DFT results

PBE predicts that AgNaCl₂ (No. 123) (biaxially strained by +2.4% in the (110) plane) has a calculated energy gap of 1.27 eV.
Measurements on BaSnO3 (Pm-3m) find a volume of 13.87 Å³/atom (diffraction). LDA gives cubic barium stannate (No. 221) a volume per atom of 13.8 Å³/atom.
PBE predicts that Ga3AlN2P2 (Cmm2) (+2.4% biaxial strain in the (001) plane) has a strain energy per atom of 9.242 meV per atom and a mean biaxial stress (tension positive) of 3.806 GPa.
Experiment gives ZnSe (P63mc) a volume of 22.39 Å³/atom (diffraction). LDA gives wurtzite zinc selenide a volume per atom of 21.7 Å³/atom.
r²SCAN+rVV10 predicts that IrLaKO₄ (No. 107) (biaxially strained by +1.5% in the (110) plane) has a density of states within about 0.2 eV of the Fermi energy of 0.524 states/eV per atom.
PBEsol gives PtSTe (No. 8) a density of states within about 0.2 eV of the Fermi energy of 0.512 states/eV per atom.
r2SCAN predicts that ordered In₀.₅Al₀.₅YN₂ (No. 115) has a density of 5.226 g/cm³, an avg. NN distance rNN of 2.122 Å, a unit-cell edge length a of 3.728 Å, a unit-cell parameter c of 8.590 Å and an avg. NN distance at the Y site (4 neighbors) of 2.253 Å.
HSE06@PBE gives WHfO₅ (No. 6) (remark: doubtful: the cell's symmetry or starting geometry may have kept it from a lower structure) a calculated energy gap of 3.27 eV.
PBE predicts that alpha-calcium digermanide has a density of states within about 0.2 eV of the Fermi energy of 0.113 states/eV per atom.
PBEsol predicts that pyrite-type platinum dibismuthide has a density of states within about 0.4 eV of the Fermi energy of 0.384 states/eV per atom, a Voigt–Reuss–Hill shear modulus of 30.37 GPa, a polycrystalline Young's modulus (Hill) of 82.41 GPa, an elastic constant C11 of 158.9 GPa, an elastic constant C12 of 64.29 GPa and an elastic constant C44 of 22.39 GPa.
LAK predicts that ordered Ta₀.₅Nb₀.₅P (No. 7) (ordering with Pc symmetry, 38% of pairs unlike) (remark: doubtful: it includes the strain energy of another functional's geometry) has a relative energy vs. C2 ordering of 0.062 meV per atom.
PET-MAD-S 1.6 (machine-learned potential) predicts that ordered Ta₀.₅Nb₀.₅C (No. 174) has an elastic constant C44 of 151.7 GPa.
PBE predicts that ordered Ge₁.₅Si₁.₅N₄ (No. 146) (remark: doubtful: it includes the strain energy of another functional's geometry) has a formation enthalpy of -0.52 eV atom⁻¹.
LAK gives TiHf₂CN₂ (No. 44) (biaxially strained by +2.25% in the (001) plane) a calculated energy gap of 0.00 eV.
PBE+U predicts that VNiSr₃O₇ (No. 107) has a highest spin magnetic moment among all atomic sites of 1.440 Bohr magnetons.
r2SCAN gives Al₂RuNi (No. 123) a formation enthalpy of -0.75 eV atom⁻¹.